DFT results

[GGA-PBEsol] Ru2Al3 (I4/mmm), (110) surface, 4.3 Å film: near-Fermi-level density of states (DOS, window half-width ≈ 0.2 eV) = 1.041 states/eV per atom
[GGA-PBEsol] IrWO5 (Pm), P_O defect (next to 1 Ir and 1 W), 1 out of 20 (remark: doubtful: it relaxed to a cell whose proportions differ from the given one's by over 8%): near-Fermi-level density of states (DOS, window half-width ≈ 0.4 eV) = 0.293 states/eV per atom
[HSE06 hybrid DFT] Mg3Y3RhPd2(10-10) surface (P-62m), 6.3 Å slab: work function = 3.17 eV
[r²SCAN+D3(BJ)] Hf3TaS7Se (P3m1), neutral V_Hf defect (site 3 of 3), periodic cell with 36 atoms: near-Fermi-level density of states (DOS, window half-width ≈ 0.4 eV) = 0.291 states/eV per atom
[N12] HfZrCoSi2 (I-4m2): computed bandgap energy = 0.00 eV
[HSE06 hybrid DFT] Cd2HgTe3(010) surface (Cc), 13.8 Å slab: VBM depth below vacuum = 5.63 eV
[r2SCAN meta-GGA] Sc2PBi(11-20) surface (R3m), 3.7 Å slab: work function = 4.07 eV
[r²SCAN+D3(BJ)-ATM] MgTiN2(11-20) surface (R-3m), 4.5 Å slab: CBM depth below vacuum = 3.70 eV
[HSE06 hybrid DFT] Ba3Y4O9 (R3), Sb_Y defect (site 3 of 4), 1 out of 8: computed largest energy gap near the Fermi level = 3.410 eV, computed occupied-unoccupied gap = 3.410 eV; vs measured: undoped Ba3Y4O9 (R3): band gap 5.59 eV (powder, diffuse reflectance)
[r²SCAN+SOC] SrRu2GeAs (I4mm), neutral Sr_i defect, pure-element reservoirs, 25-atom supercell (remark: doubtful: it includes the strain energy of another functional's geometry): formation energy E_f = 4.74 eV
[r²SCAN+D3(BJ)] La2AuP2O(110) surface (C2/m), 11.9 Å slab: computed min. direct gap = 0.629 eV
[r²SCAN+SOC] TaPt4Zn3 (P4/mmm): near-Fermi-level density of states (DOS, window half-width ≈ 0.4 eV) = 0.324 states/eV per atom
[r2SCAN meta-GGA] TaNbSi (Fmmm), Zr_Ta defect, 1 out of 12: ΔE_sub = -0.13 eV
[PET-MAD-S 1.6 (machine-learned potential)] Zr3MoRu2Si3 (Cm), Hf_Zr defect (site 1 of 2), 1 out of 9: ΔE_sub = 0.05 eV
[PET-OMat-S (machine-learned potential)] LiNbO3-type MgTiO3 (R3c), In_Ti defect, 1 out of 8: ΔE_sub = 6.17 eV
[rMS-RPBEl] CaPt6B2 (P-31m): near-Fermi-level density of states (DOS, window half-width ≈ 0.4 eV) = 0.295 states/eV per atom